According to r²SCAN, Fe3Ni5 in No. 166 (at a pressure of 2.5 GPa) has a lattice constant a of 2.487 Å, a c of 48.78 Å, a calculated density of 8.787 g/cm³, a nearest-neighbor distance averaged over all atoms of 2.482 Å, a d_min(Fe–first shell) of 2.480 Å and a maximum first-shell bond length around iron of 2.503 Å.
At the r²SCAN level, Y5ScGa2O2 in No. 38 shows a lattice constant a of 9.200 Å, a b lattice parameter of 3.616 Å, a c of 12.28 Å, a calculated density of 5.372 g/cm³, a nearest-neighbor distance averaged over all atoms of 2.493 Å and a d_min(Y–first shell) of 2.430 Å.
According to r²SCAN, Hf4Ru5Zn in No. 123 has a lattice constant a of 3.216 Å, a c of 15.62 Å, a calculated density of 13.20 g/cm³ and a nearest-neighbor distance averaged over all atoms of 2.732 Å.
At the r²SCAN level, MgTi2C in No. 166 shows a lattice constant a of 3.090 Å, a c of 22.28 Å, a calculated density of 3.569 g/cm³ and a nearest-neighbor distance averaged over all atoms of 2.355 Å.
At the r²SCAN level, orthorhombic TiNiSi in Pnma (+1% uniaxial strain along [100]) shows a lattice constant a of 6.193 Å, a b lattice parameter of 3.629 Å, a c of 6.960 Å, a calculated density of 5.717 g/cm³, a nearest-neighbor distance averaged over all atoms of 2.385 Å and a d_min(Si–first shell) of 2.288 Å. Experimentally, TiNiSi (Pnma) has a = 6.139 Å (powder, Guinier X-ray diffraction, on the paper's own axes).
According to PBEsol, bismuth sulfide in No. 11 has a lattice constant a of 7.225 Å, a b lattice parameter of 3.998 Å, a c of 9.732 Å, a calculated density of 6.078 g/cm³, a nearest-neighbor distance averaged over all atoms of 2.714 Å and a ∠(a, c) of the conventional cell of 91.83 °. In experiments on Bi2S3 (bismuthinite, Pnma), the density is 6.78 g/cm³.
At the r²SCAN level, ordered In0.8Ga0.2Sb0.4As0.6 in No. 8 (-1% (100) biaxial strain) shows a lattice constant a of 22.89 Å, a b lattice parameter of 4.343 Å, a c of 6.145 Å, a calculated density of 5.625 g/cm³, a nearest-neighbor distance averaged over all atoms of 2.606 Å and a d_min(Sb–first shell) of 2.645 Å.
According to HSE06+D3, CO2 in Pbcn (at 4 GPa) has a lattice constant a of 4.469 Å, a b lattice parameter of 5.881 Å, a c of 5.473 Å, a calculated density of 2.033 g/cm³, a nearest-neighbor distance averaged over all atoms of 1.160 Å and a d_min(C–first shell) of 1.160 Å. When CO2 (solid, Pa-3) at ambient pressure is measured, the density is 1.607 g/cm³ (163 K).
According to r²SCAN, ordered Mg0.2Zn0.8O in No. 71 has a lattice constant a of 3.016 Å, a b lattice parameter of 4.261 Å, a c of 15.07 Å, a calculated density of 6.276 g/cm³ and a nearest-neighbor distance averaged over all atoms of 2.122 Å.
At the HSE06 level, cadmium zirconate in No. 62 (at a pressure of 20 GPa) shows a lattice constant a of 5.561 Å, a b lattice parameter of 7.775 Å, a c of 5.337 Å, a calculated density of 7.243 g/cm³, a nearest-neighbor distance averaged over all atoms of 2.077 Å and a d_min(O–first shell) of 2.042 Å.
According to r2SCAN+D3(BJ), C18H14O2Se2 in No. 2 (-1.5% (010) biaxial strain) has a lattice constant a of 3.805 Å, a b lattice parameter of 10.10 Å, a c of 10.63 Å, a calculated density of 1.868 g/cm³, a nearest-neighbor distance averaged over all atoms of 1.174 Å and a d_min(C–first shell) of 1.083 Å.
According to PBEsol, Zr4CrAlN2 in No. 187 (remark: doubtful) has a lattice constant a of 3.181 Å, a c of 14.03 Å, a calculated density of 6.373 g/cm³ and a nearest-neighbor distance averaged over all atoms of 2.403 Å.
At the r2SCAN+D3(BJ) level, C12H4Br4O2 in P21/c (at 6 GPa) shows a lattice constant a of 4.278 Å, a b lattice parameter of 10.32 Å, a c of 12.07 Å, a calculated density of 3.223 g/cm³, a nearest-neighbor distance averaged over all atoms of 1.326 Å and a d_min(C–first shell) of 1.077 Å.
At the r²SCAN level, ordered Y2CoIn0.5Ga1.5 in No. 8 (uniaxial strain ∥ [010]: +3%) (remark: doubtful) shows a lattice constant a of 10.70 Å, a b lattice parameter of 4.110 Å, a c of 10.58 Å, a d_min(Co–first shell) of 2.413 Å and a maximum first-shell bond length around cobalt of 3.154 Å.
At the HSE06+D3 level, Sb2STe2 in P2/m shows a lattice constant a of 7.108 Å, a b lattice parameter of 4.126 Å, a c of 10.38 Å, a calculated density of 5.900 g/cm³, a nearest-neighbor distance averaged over all atoms of 2.795 Å and a ∠(a, c) of the conventional cell of 101.0 °.
According to HSE06, Cs2PbF2Cl4 in No. 139 has a lattice constant a of 7.267 Å, a c of 10.66 Å, a calculated density of 3.850 g/cm³ and a nearest-neighbor distance averaged over all atoms of 2.630 Å.
At the r²SCAN level, post-perovskite magnesium metagermanate (-1% (100) biaxial strain) shows a lattice constant a of 2.817 Å, a b lattice parameter of 9.242 Å, a c of 6.862 Å, a calculated density of 5.388 g/cm³, a nearest-neighbor distance averaged over all atoms of 1.921 Å and a d_min(Ge–first shell) of 1.882 Å. When unstrained MgGeO3 (ilmenite, R-3) is measured, the density is 4.97 g/cm³.
At the PBEsol level, Pt3Ni in P4/mmm (-0.8% uniaxial strain along [001]) shows a lattice constant a of 2.736 Å, a c of 7.442 Å, a calculated density of 19.19 g/cm³, a nearest-neighbor distance averaged over all atoms of 2.619 Å, a d_min(Pt–first shell) of 2.580 Å and a maximum first-shell bond length around platinum of 2.793 Å.
According to r²SCAN, Lu3ScGe4 in Cm has a lattice constant a of 8.239 Å, a b lattice parameter of 7.687 Å, a c of 5.573 Å, a calculated density of 8.712 g/cm³, a nearest-neighbor distance averaged over all atoms of 2.743 Å and a ∠(a, c) of the conventional cell of 111.7 °.
At the r²SCAN level, TiW2Al5 in No. 123 (uniaxial strain ∥ [110]: +0.5%) shows a lattice constant a of 3.879 Å, a c of 8.074 Å, a calculated density of 7.523 g/cm³, a nearest-neighbor distance averaged over all atoms of 2.737 Å, a d_min(Ti–first shell) of 2.737 Å and a maximum first-shell bond length around titanium of 2.802 Å.
At the PBEsol level, gamma-MnS in P63mc (at 2 GPa) (remark: not the ground state) shows a lattice constant a of 3.878 Å, a c of 6.256 Å, a calculated density of 3.547 g/cm³, a nearest-neighbor distance averaged over all atoms of 2.363 Å, a d_min(S–first shell) of 2.363 Å and a maximum first-shell bond length around sulfur of 2.371 Å. As measured, MnS (γ, P63mc) at ambient pressure has a density of 3.28 g/cm³ (X-ray density). As measured, MnS (γ, wurtzite, P63mc) at ambient pressure has a = 3.984 Å (298 K).
At the r²SCAN level, HfTi2Cr2N5 in No. 160 shows a lattice constant a of 3.042 Å, a c of 36.28 Å, a calculated density of 7.680 g/cm³, a nearest-neighbor distance averaged over all atoms of 2.112 Å, a d_min(Cr–first shell) of 2.066 Å and a maximum first-shell bond length around chromium of 2.131 Å.
According to r²SCAN, Sc2HfNiCu2Al3 in No. 38 has a lattice constant a of 3.510 Å, a b lattice parameter of 11.98 Å, a c of 6.885 Å, a calculated density of 6.139 g/cm³ and a nearest-neighbor distance averaged over all atoms of 2.579 Å.
At the r²SCAN level, CaNi2As2 in No. 129 (-3% (001) biaxial strain) shows a lattice constant a of 3.998 Å, a c of 9.835 Å, a calculated density of 6.492 g/cm³, a nearest-neighbor distance averaged over all atoms of 2.499 Å, a d_min(Ni–first shell) of 2.354 Å and a maximum first-shell bond length around nickel of 2.391 Å.